crystal  symmetry  case  method  remark  result  measured
Y2BiSbO7  Imma  -  DFT (PBE)  -  unit-cell parameter a 7.506 Å; unit-cell parameter b 7.653 Å; cell length c 10.82 Å; crystal density 6.629 g/cm^3; ⟨dNN⟩ 2.134 Å; average nearest-neighbor distance around Sb (CN = 6) 2.001 Å  -
Ge3PbTe4  Cm, no. 8  -  DFT (PBEsol)  -  unit-cell parameter a 12.16 Å; unit-cell parameter b 8.543 Å; cell length c 4.303 Å  -
TiPdGe  P-62m  -  DFT (PBE)  -  unit-cell parameter a 6.651 Å; cell length c 3.727 Å; crystal density 7.918 g/cm^3; ⟨dNN⟩ 2.583 Å; shortest interatomic distance 2.498 Å  a = 6.603, c = 3.7 Å (X-ray diffraction)
Fe6PtNi  P4/mmm  -  DFT (PBEsol)  -  unit-cell parameter a 3.908 Å; cell length c 6.184 Å  -
HfSe4Ta  -  isolated sheet  DFT (PBE)  -  unit-cell parameter a 3.620 Å; unit-cell parameter b 6.287 Å; thickness excluding van der Waals radii 3.263 Å  -
CCr2  P-3m1, no. 164  -  DFT (PBEsol)  -  unit-cell parameter a 2.797 Å; cell length c 4.214 Å; crystal density 6.747 g/cm^3; ⟨dNN⟩ 1.936 Å; shortest interatomic distance 1.936 Å  -
MoTaW  Fmm2, no. 42  -  DFT (PBE)  -  unit-cell parameter a 3.211 Å; unit-cell parameter b 4.588 Å; cell length c 13.55 Å; crystal density 15.33 g/cm^3; ⟨dNN⟩ 2.742 Å; shortest interatomic distance 2.717 Å  -
Hg2SSe  P3m1  under -0.75% of biaxial strain in the (0001) plane  DFT (PBE)  -  unit-cell parameter a 4.303 Å; cell length c 7.139 Å  -
anatase-type ZrO2  I41/amd  Nb substituting for Zr, 1 in 10  DFT (PBEsol)  -  unit-cell parameter a 4.002 Å; cell length c 10.55 Å; average distance from the impurity site to the 6 nearest atoms 2.036 Å; relative change in volume per atom -0.788 %  -
SnGeSe4  -  sheet  DFT (PBEsol)  -  unit-cell parameter a 3.689 Å; unit-cell parameter b 6.404 Å; ⟨dNN⟩ 2.593 Å; thickness excluding van der Waals radii 3.127 Å; average nearest-neighbor distance around Se (CN = 3) 2.634 Å  -
GaAl3N4  P-43m  C substituting for N, 1 in 16  DFT (PBEsol)  -  unit-cell parameter a 4.422 Å; average distance from the impurity site to the 4 nearest atoms 1.957 Å; relative change in volume per atom 1.077 %  -
CrN2Ti  P4/mmm, no. 123  Ni incorporated on the Cr sublattice, 1 in 8  DFT (r2SCAN)  -  unit-cell parameter a 2.979 Å; cell length c 4.181 Å; average distance from the impurity site to the 6 nearest atoms 2.132 Å; relative change in volume per atom 0.028 %  -
L12 TiZn3  -  Zr incorporated on the Ti sublattice, 12.5% Zr  DFT (PBEsol)  -  unit-cell parameter a 3.877 Å; average distance from the impurity site to the 12 nearest atoms 2.792 Å; relative change in volume per atom 1.598 %  -
NbO5Ta  P2/m, no. 10  W incorporated on the Nb sublattice, 1 in 4  DFT (PBEsol)  -  unit-cell parameter a 3.827 Å; unit-cell parameter b 7.705 Å; average distance from the impurity site to the 6 nearest atoms 1.939 Å; relative change in volume per atom -0.495 %  -
BNbRu  P-62m, no. 189  S incorporated on the B sublattice (9-fold site), 16.7% S  DFT (PBE)  -  unit-cell parameter a 6.283 Å; cell length c 3.338 Å; average distance from the impurity site to the 9 nearest atoms 2.558 Å; relative change in volume per atom 2.782 %  -
MoS8SnW2  P3m1, no. 156  -  PBE+D3(BJ)  -  unit-cell parameter a 3.257 Å; cell length c 24.04 Å  -
MoSSe  P3m1, no. 156  As incorporated on the Se sublattice (site 2 of 4), 1 in 12  PBE+D3(BJ)  -  unit-cell parameter a 3.209 Å; cell length c 24.61 Å; average distance from the impurity site to the 3 nearest atoms 2.533 Å; relative change in volume per atom -0.597 %  -
Cd3Sc  -  thin film exposing the (0001) face, about 7 Å thick  DFT (PBE)  -  unit-cell parameter a 6.409 Å; ⟨dNN⟩ 3.082 Å; thickness excluding van der Waals radii 5.072 Å  -
AgMg  P4/mmm, no. 123  under +1.5% of biaxial strain in the (001) plane  DFT (PBE)  -  unit-cell parameter a 3.383 Å; cell length c 3.278 Å  -
MgS3TeZn3  P3m1, no. 156  Sb incorporated on the Te sublattice, 1 in 4  DFT (PBEsol)  -  unit-cell parameter a 3.941 Å; cell length c 13.10 Å; average distance from the impurity site to the 4 nearest atoms 2.539 Å; relative change in volume per atom -0.504 %  -
NiS4Zn  P21/c, no. 14  -  DFT (r2SCAN)  -  unit-cell parameter a 5.694 Å; unit-cell parameter b 5.784 Å; cell length c 5.856 Å; crystal density 4.344 g/cm^3; ⟨dNN⟩ 2.173 Å; interaxial angle β in the conventional cell 90.38 deg  -
α-LiAlO2  R-3m  -  DFT (PBEsol)  -  unit-cell parameter a 2.803 Å; cell length c 14.19 Å; crystal density 3.401 g/cm^3; ⟨dNN⟩ 1.962 Å; average nearest-neighbor distance around Al (CN = 6) 1.915 Å  a = 2.8, c = 14.216 Å (powder, X-ray diffraction), density = 3.4 g/cm³ (α, theoretical density)
Ge2S5Sc2  -  As incorporated on the S sublattice (next to 3 Sc) in a sheet, 1 in 20  DFT (PBEsol)  -  unit-cell parameter a 3.726 Å; thickness excluding van der Waals radii 12.22 Å; average distance from the impurity site to the 3 nearest atoms 2.581 Å; per-atom area change ΔA/A0 -0.140 %  -
Hf4S7Se  P3m1  -  PBE+D3(BJ)  -  unit-cell parameter a 7.237 Å; cell length c 5.827 Å  -
O5SbV  Pm, no. 6  -  DFT (PBEsol)  -  unit-cell parameter a 3.810 Å; unit-cell parameter b 3.678 Å; cell length c 6.585 Å; crystal density 4.734 g/cm^3; ⟨dNN⟩ 1.831 Å; average nearest-neighbor distance around V (CN = 6) 1.914 Å  -
Mn3Co3Pt2  P4mm  Au substituting for Pt (next to 8 Co and 4 Mn), 25% Au  DFT (PBE)  not the ground state  unit-cell parameter a 3.823 Å; cell length c 7.417 Å; average distance from the impurity site to the 12 nearest atoms 2.667 Å; relative change in volume per atom 1.397 %  -
C3Hf2Zr  P-3m1, no. 164  Ta incorporated on the Zr sublattice, 1 in 4  DFT (PBE)  -  unit-cell parameter a 3.285 Å; cell length c 8.047 Å; average distance from the impurity site to the 6 nearest atoms 2.283 Å; relative change in volume per atom -1.432 %  -
Al3As2P  P3m1, no. 156  Ge incorporated on the P sublattice, under +1.2% of biaxial strain in the (0001) plane ({111} on the underlying cubic axes), 1 in 4  DFT (PBEsol)  -  unit-cell parameter a 4.015 Å; cell length c 9.720 Å; average distance from the impurity site to the 4 nearest atoms 2.468 Å; relative change in volume per atom 0.712 %  -
CdZnO2  P3m1  -  DFT (r2SCAN)  -  unit-cell parameter a 3.390 Å; cell length c 5.649 Å; crystal density 6.197 g/cm^3; ⟨dNN⟩ 2.021 Å; shortest interatomic distance 1.938 Å  -
Se2W  -  Br incorporated on the Se sublattice in a sheet, 1 in 24  DFT (PBEsol)  -  unit-cell parameter a 3.267 Å; thickness excluding van der Waals radii 3.455 Å; average distance from the impurity site to the 3 nearest atoms 2.615 Å; per-atom area change ΔA/A0 -0.341 %  -
GaSb  P3m1, no. 156  Pb incorporated on the Ga sublattice, 1 in 18  DFT (PBE)  -  unit-cell parameter a 4.428 Å; cell length c 7.239 Å; average distance from the impurity site to the 4 nearest atoms 2.944 Å; relative change in volume per atom 2.172 %  -
HfTaSn2S8  P2/m  -  PBE+D3(BJ)  -  unit-cell parameter a 5.731 Å; unit-cell parameter b 3.558 Å; cell length c 12.85 Å; crystal density 5.406 g/cm^3; ⟨dNN⟩ 2.511 Å; interaxial angle β in the conventional cell 90.17 deg  -